Calculated properties

In the lab, Ca3GeO (Pm-3m) shows a volume of 21.14 Å³/atom (diffraction). DFT-PBEsol predicts that cubic antiperovskite Ca3GeO in Pm-3m has an atomic volume of 20.4 Å3/atom.
DFT-PBEsol predicts that W₄CrN₅ in I4/m (at 3 GPa) has a net spin moment of 0.32 μB/atom.
DFT-r2SCAN predicts that BeGa₂P₂S in P-6m2 has an atomic volume of 19.1 Å3/atom.
DFT-PBEsol predicts that MgAl₃ in Cmmm has a frequency of the lowest Γ-point optical mode (negative values denote imaginary frequencies) of 114.2 cm^-1.
DFT (LDA) predicts that a sheet of Nb4Te3SSe4 (+3.2% uniaxial strain along a shortest lattice vector, other dimensions held) (remark: doubtful) has a workfunction of 5.19 eV.
PET-OMat-S (machine-learned potential) predicts that ordered Cd₀.₅Hg₀.₅S₀.₇₅Se₀.₂₅ in P3m1 (biaxially strained by +2% in the (10-10) plane) (remark: without LO-TO splitting) has a highest-frequency Γ mode without LO–TO splitting of 262 cm^-1.
DFT-PBE predicts that Li2SrNb2O7 in I4/mmm (+1% uniaxial strain along [001]) has a harmonic average of the effective mass of holes over crystal directions of 1.742 m₀, an energy relative to the unstrained structure of 0.174 meV per atom and a σ_uniaxial (tensile > 0) of 0.767 GPa.
DFT-PBE gives NbIr₂ in P6₄22 (at 4.5 GPa) a length of lattice vector a of 4.865 angstrom, a unit cell dimension c of 6.856 angstrom, a ρ of 16.92 g/cm3, an average nearest-neighbour interatomic distance of 2.678 angstrom and an average Ir-site bond length (10 nearest neighbors) of 2.759 angstrom.
Experiment gives unstrained HfS2 (1T, CdI2-type, P-3m1) a band gap of 1.99 eV (300 K, optical absorption). DFT (LDA) gives CdI2-type hafnium disulphide (biaxially strained by +3% in the (0001) plane) a calculated E_gap of 0.87 eV.
DFT (LDA) gives Ti₃Co₃GeSi₂ in P-62m (at 12 GPa) a calculated E_gap of 0.00 eV.
In the lab, C (Fd-3m) shows a smallest direct gap of 7.12 eV (diamond, natural diamond, onset of direct absorption, optical absorption). rev-vdW-DF2 predicts that cubic diamond (carbon) has a calculated Eg (direct) of 5.619 eV.
DFT-PBE predicts that RbLi₆BiO₆ in R-3m has a CBM effective mass of 0.47 m₀.
rev-vdW-DF2 gives Hg₂Cd in I4/mmm an atomic volume of 24.9 Å3/atom.
In the lab, TlI (Cmcm) shows a band gap of 2.8 eV. DFT-HSE06 gives NaCl-type thallium(I) iodide a calculated E_gap of 2.44 eV.
DFT-PBEsol predicts that WRe₃B₈ in Imm2 (biaxially strained by +2.4% in the (001) plane) has a D(E) averaged from about 0.4 eV below to about 0.4 eV above EF of 0.268 states/eV per atom, an energy relative to the unstrained structure of 26.36 meV per atom and a direction-averaged in-plane stress σip (positive for tension) of 19.10 GPa.
Experiment gives Si0.5Ge0.5 (alloy, amorphous) an optical gap of 1.43 eV (film, hydrogenated a-Si,Ge:H, about 50 at.% Ge, magnetron sputtered, Tauc plot). DFT-HSE06 gives SiGe in Pmma (-0.8% uniaxial strain along [001]) a calculated E_gap of 0.99 eV.
As measured, unstrained Ni6BSi2 (P-62m) has a volume of 10.38 Å³/atom (diffraction). DFT-PBEsol predicts that Ni₆BSi₂ in P-62m (biaxially strained by +0.8% in the (10-10) plane) has an atomic volume of 10.1 Å3/atom.
DFT-PBEsol predicts that ordered AlAs₀.₅Sb₀.₅ in P3m1 (remark: without LO-TO splitting) has a highest-frequency Γ mode without LO–TO splitting of 354 cm^-1.
DFT-PBEsol predicts that titanium monocarbide in P-6m2 (remark: doubtful: it includes the strain energy of another functional's geometry) has a ΔE relative to the B1 phase of 703.4 meV per atom.
DFT-PBEsol gives ordered Si₀.₅Sn₀.₅ in Cm (biaxially strained by +2% in the (001) plane) a direction-averaged in-plane stress σip (positive for tension) of 1.325 GPa.
When LiTaO3 (R3c) is measured, the smallest direct gap is 4.9 eV (298 K). DFT-PBE predicts that ferroelectric lithium tantalate in R3c (R3c before relaxation) has a calculated Eg (direct) of 3.728 eV.
Measurements on LaFeO3 (orthorhombic perovskite, Pnma) at ambient pressure find an ordered moment of 4.6 μB (for Fe). DFT-PBE gives cubic lanthanum orthoferrite (at 5 GPa) (remark: doubtful) a maximum site-projected spin moment of 2.416 μB.
PBE+D3(BJ) gives tetragonal bismuth oxide bromide (+2.4% equibiaxial strain in (001), other strain components zero) a CBM effective mass of 0.38 m₀.
PET-MAD-S 1.6+D3(BJ) (machine-learned potential) predicts that ordered In₀.₅Ga₀.₅As in P3m1 has an atomic volume of 25.2 Å3/atom.
DFT-r2SCAN gives an isolated sheet of ordered In₀.₇₅Ga₀.₂₅Se₀.₇₅S₀.₂₅ (biaxial strain ε∥ = +1.5%) an energy relative to the unstrained structure of 3.576 meV per atom and a mean in-plane stress (σxx + σyy)/2 (negative in compression) of 1.163 N/m.
DFT-PBEsol gives CdMnS2 in R3m (remark: not the ground state) a maximum site-projected spin moment of 4.079 μB and an energy relative to the Cm phase of 14.16 meV per atom.
vdW-DF-C09 predicts that CrZrN₂Cl in F222 has a D(E) averaged from about 0.4 eV below to about 0.4 eV above EF of 0.503 states/eV per atom and a maximum site-projected spin moment of 2.696 μB.
DFT-PBE gives chalcopyrite silver aluminium selenide in I-42d a frequency of the lowest Γ-point optical mode (negative values denote imaginary frequencies) of 29.06 cm^-1.
DFT-r2SCAN gives BaAg2SnS4 in I222 (+1% biaxial strain in the (001) plane) a CBM effective mass of 0.31 m₀.
MEAM (force field) gives Fe₂Co₃Ni₃ in Pmmm (biaxially strained by +1.5% in the (001) plane) an energy relative to the unstrained structure of 3.700 meV per atom and a direction-averaged in-plane stress σip (positive for tension) of 3.377 GPa.
PET-OMAD-S (machine-learned potential) predicts that Li2AgIn in F-43m has a Hill shear modulus of 18.77 GPa, a Hill-averaged Young's modulus of 49.94 GPa, a C11 of 57.79 GPa, a C12 of 44.49 GPa, a C44 of 36.40 GPa and a polycrystalline Poisson's ratio ν (Hill average) of 0.330.
DFT-PBE predicts that ZrTi3O8 in C222 (+2% uniaxial strain along [001]) has a CBM effective mass of 0.68 m₀.